Computed values

hexagonal Hf₂SiC [P6₃/mmc, No. 194] | r2SCAN | volume per atom 15.4 A^3/atom
orthorhombic FeCoPt₂Ni₄ [C222, No. 21] | EAM (force field) | volume per atom 11.6 A^3/atom
orthorhombic Y₂GeO₅ (yttrium oxyorthogermanate) [Cmc2₁, No. 36], biaxial ε_∥ = +1%, (001) plane | SevenNet-l3i5 (machine-learned potential) | volume per atom 14.2 A^3/atom; vs observed: unstrained Y2GeO5 (C2/c): volume 14.09 Å³/atom (300 K, diffraction)
MgSnF6 [Fm-3m] | LDA | volume per atom 14.7 A^3/atom
monoclinic TaNO [C2/m, No. 12], -4.5% uniaxial strain parallel to [001] | PET-MAD-S 1.6+D3(BJ) (machine-learned potential) | volume per atom 13.1 A^3/atom; vs observed: unstrained TaNO (C2/m): volume 13.51 Å³/atom (diffraction)
SrPb3S4 [R-3m], +0.5% uniaxial strain along [1-100] | r2SCAN+rVV10 | volume per atom 26.6 A^3/atom
Ca4S3Se [P4/mmm] | HSE06 | volume per atom 23.9 A^3/atom
orthorhombic AgCu₃Al₂ [Cmmm, No. 65] | r2SCAN | volume per atom 13.4 A^3/atom
tetragonal ZrTiAg₂In₂ [P-4m2, No. 115] | WC | volume per atom 21.4 A^3/atom
trigonal HgZn₅Se₆ [P3m1, No. 156] | Stillinger-Weber (force field) | volume per atom 23.6 A^3/atom
tetragonal MgIn₂Se₄ (magnesium indium selenide) [P-42m, No. 111] | r2SCAN | volume per atom 28.7 A^3/atom
monoclinic CaSbO₂Cl [P2₁/m, No. 11] | r2SCAN | volume per atom 19.1 A^3/atom
tetragonal SnGe₃Si₆ [I-4m2, No. 119], -3% uniaxial strain parallel to [110] | HSE06 | volume per atom 21.9 A^3/atom
trigonal CaCr₂As₂ [P-3m1, No. 164] | r2SCAN (remark: not the ground state) | volume per atom 21.6 A^3/atom
rhombohedral As₄Se₃ (tetraarsenic triselenide) [R-3m, No. 166], at p = 1.5 GPa | vdW-DF3-opt1 | volume per atom 21.7 A^3/atom
orthorhombic NbZr₂C [Cmcm, No. 63], biaxial ε_∥ = +3%, (010) plane | HSEsol | volume per atom 16.8 A^3/atom